TiAs (P63/mmc), +3% uniaxial strain along [11-20]; DFT-r2SCAN; volume 17.5 Å³ per atom
Te (P3121), -1% uniaxial strain along [0001]; PET-OMat-S (machine-learned potential); volume 35.2 Å³ per atom [experiment: unstrained Te (P3121): volume 33.99 Å³/atom (diffraction)]